DFT results

DFT-PBE predicts that AlScInN3 (space group P3m1) has a mh* (harmonic average over directions) of 0.707 m₀, a Voigt–Reuss–Hill shear modulus of 115.1 GPa, a Hill-averaged Young's modulus of 289.0 GPa, a single-crystal elastic constant C11 of 376.2 GPa and a single-crystal elastic constant C12 of 128.2 GPa.
DFT-PBEsol predicts that Cr5PtNi4 (space group P4/mmm) has a heat of formation of 0.06 eV per atom.
DFT-PBE predicts that L10 iron platinum (space group P4/mmm) has a mean density of states in a window of roughly ±0.2 eV centred on EF of 0.672 states/eV per atom, an average Fermi velocity of 5.023 10⁵ m/s, a spin polarization near the Fermi level of -41.09 %, a maximum local spin moment of 2.944 μB, a Drude plasma energy ħω_p averaged over directions of 6.514 eV and an in-plane Drude plasma frequency of 6.759 eV. As measured, it has an ordered moment of 2.8 μB (for Fe, by neutron diffraction, on a bulk sample).
DFT-PBE gives W2CoGa (space group Fm-3m) a volume per atom of 14.3 A^3/atom.
DFT-PBE predicts that CaF2 (calcium fluoride) (space group P4_2/mnm) has a volumetric mass density of 2.632 g cm⁻³, an average nearest-neighbour interatomic distance of 2.277 angstrom, an a-axis lattice constant of 5.240 angstrom, a unit-cell parameter c of 3.589 angstrom and a minimum distance from Ca to any other atom of 2.277 angstrom. Measurements on CaF2 (fluorite, Fm-3m) find a density of 3.2 g/cm³.
MACE-MPA-0 (machine-learned potential) gives BaPbHf2O6 (space group I4mm) a heat of formation of -3.13 eV per atom.
PBE+D3(BJ) gives TaMoS2Se2 (space group P-6m2) a volume per atom of 19.3 A^3/atom.
PET-MAD-S 1.6 (machine-learned potential) predicts that Ba2InTaO6 (space group P4/mmm) has a bulk modulus B0 of 145 GPa.